formula	space group	system	functional	remark	average volume per atom [Å³ per atom]	measured
TaMn2	P63/mmc	-1.6% (0001) biaxial strain	PBEsol	-	12.5	unstrained TaMn2 (P63/mmc): volume = 13.26 Å³/atom (diffraction)
InGa	C2/m	-	RPBE	-	25.0	-
MgSnCd2Se4	C2/m	at a pressure of 12 GPa	r2SCAN	-	20.5	-
Cs4NBr	P-43m	-	PET-OMat-S (machine-learned potential)	-	72.1	-
In2GaAlP4	P-4m2	-1% (001) biaxial strain	PET-OMat-S (machine-learned potential)	-	23.2	-
AgAuO	P4/mmm	-	r2SCAN	-	16.0	-
FeRu	R-3m	-	PBEsol	not the ground state	12.2	-
Ge4SSe2Te	Pm	-	rVV10	-	25.8	-